Compound; Space group; System; lab value; Functional; Remark; Theoretical VBM–CBM gap [eV]
C2N2NbTi3; #139; -; -; HISS; -; 0.0
HfMoTaW; #99; -; -; HSE06; -; 0.0
Hf2SSe5Zr; #156; -; -; DSH; -; 1.2
HfSnO4; I41/amd; -; -; HSE06; -; 4.3
CdGeLi2Se2Te2; #42; (010) biaxial strain, ε = +1%; -; SCAN; -; 0.8
GeHgRb2Se4; #121; (100) biaxial strain, ε = -0.5%; -; M06-SX; -; 2.8
Ba2ReH7; Cm; +0.8% biaxial strain in the (001) plane; -; HSE06; -; 2.5
InF; I4/mmm; -; -; r²SCAN; -; 1.1
NRu2; #194; -; -; HSEsol; -; 0.0
AlAsB3P3; #6; -; -; HSE06; -; 1.0
BaSiO3; P212121; -; -; r²SCAN; -; 5.4
γ-CuTi-type AgTi; -; -; -; LAK; -; 0.0
AuCl3CsK3; #221; +3% biaxial strain in (111), no Poisson relaxation; -; HSE06; -; 4.4
S7SeSn3Zr; #156; applied [11-20]–[1-100] shear of +3.38%; -; HSE06+D3(BJ); -; 1.1
F6K2MgZn; #225; -; -; HSE06; -; 8.2
Ca3Se4Sn; #123; -; -; HISS; -; 0.8
AgInTi; #216; -; -; HISS; doubtful: the gap is so narrow that the bands may be crossed or inverted; 0.1
BeBrI3Zn; #1; -; -; HISS+SOC; -; 4.7
Al3Ni2; #71; -; -; HSE06; doubtful: it relaxed to a cell whose proportions differ from the given one's by over 8%; 0.0
chalcopyrite BCuSe2; -; -; -; HSE06; -; 2.4
ClPTe; #156; -; -; HSE06+D3; -; 1.7
hexagonal WO3; P6/mmm; -; WO3 (P6/mmm): band gap = 2.81 eV (nanostructure, UV-vis diffuse reflectance); HSE12s+SOC; -; 1.9
AgCl4In; #82; -; -; PBEsol; -; 2.5
Al3AsPSb; #8; -; -; optPBE-vdW; -; 1.1